Calculated properties

formula  space group  case  functional  remark  result  expt.
Ag₃Cu₃Al₂  R3̄m, no. 166  -1.2% biaxial strain in the (0001) plane  PBEsol  -  calculated energy gap 0.00 eV  -
In₃SbAs₂  P3m1, no. 156  -  SevenNet-0 (machine-learned potential)  -  formation energy from the elements -0.18 eV atom⁻¹  -
GeSiO4  C2  -  PBE  -  volume 16.1 A^3/atom  -
HfGeSi₄N₈  I4̄, no. 82  -4.5% biaxial strain in the (001) plane, other dimensions held  PET-MAD-S 1.6 (machine-learned potential)  -  energy relative to the unstrained structure 78.88 meV atom⁻¹; ⟨σ_∥⟩ (tension positive) -28.47 GPa  -
Sr₂CaO₃  P3̄m1, no. 164  +1.2% biaxial strain in the (0001) plane  revPBE+D3  -  min. optical phonon freq. at Γ (imag. as negative) 99.45 1/cm  -
Zr₁₁VO₂₄  Pmm2, no. 25  +2% biaxial strain in the (001) plane  PBE  -  net magnetization 0.03 μB per atom  -
thortveitite-type Cd₂V₂O₇  -  -2.4% biaxial strain in the (001) plane  r2SCAN  -  volume 13.9 A^3/atom  unstrained Cd2V2O7 (P-1): volume 12.79 Å³/atom (296 K, diffraction)
VWC  Pmn21  -0.8% uniaxial strain along [100]  PBE  -  density of states within about 0.2 eV of the Fermi energy 0.538 states/eV per atom; energy relative to the unstrained structure 0.972 meV atom⁻¹; uniaxial tensile stress (negative in compression) -3.095 GPa  -
Mn3Ag2Cu5  P4/mmm  -  MACE-MPA-0 (machine-learned potential)  -  formation energy from the elements 0.14 eV atom⁻¹  -
BiSbSe₂Te  R3m, no. 160  -  PBE+D3(BJ)  without LO-TO splitting  highest Γ-point phonon frequency 182 1/cm  highest zone-centre phonon 186.6 cm⁻¹ (5 K, polarised Raman scattering)
Al2TiO5  Cmc21  +3% uniaxial strain along [010]  PBEsol  -  energy relative to the unstrained structure 7.254 meV atom⁻¹; uniaxial tensile stress (negative in compression) 7.742 GPa  -
B1 TiC  -  -  r2SCAN  -  density of states within about 0.2 eV of the Fermi energy 0.127 states/eV per atom; isotropic shear modulus μ (Hill approximation) 194.2 GPa; Hill Young's modulus E_H 467.4 GPa; elastic tensor component C11 531.4 GPa; elastic tensor component C12 128.0 GPa; elastic tensor component C44 189.4 GPa  shear modulus 182 GPa (cubic, 293 K, polycrystal average from single-crystal data), Young's modulus 451 GPa (NaCl type, 298 K), C11 514.5 GPa, C12 113 GPa (cubic, single crystal, 298 K), C44 177 GPa (single crystal)
Ir₂AlSi₂  P3̄m1, no. 164  -  PBEsol  -  density of states within about 0.2 eV of the Fermi energy 0.206 states/eV per atom  -
ordered ZnS₀.₅Se₀.₅  P3m1, no. 156  -  PBEsol+U  -  volume 20.0 A^3/atom  -
phenacite-type Ge₃N₄  -  +1% biaxial strain in the (0001) plane  PBEsol  -  energy relative to the unstrained structure 3.113 meV atom⁻¹; ⟨σ_∥⟩ (tension positive) 3.994 GPa  -
fluorite-type CoSi₂  Fm3̄m, no. 225  -  WC  -  density of states within about 0.2 eV of the Fermi energy 0.341 states/eV per atom; mean magnitude of the group velocity on the Fermi surface 7.563 10⁵ m/s  -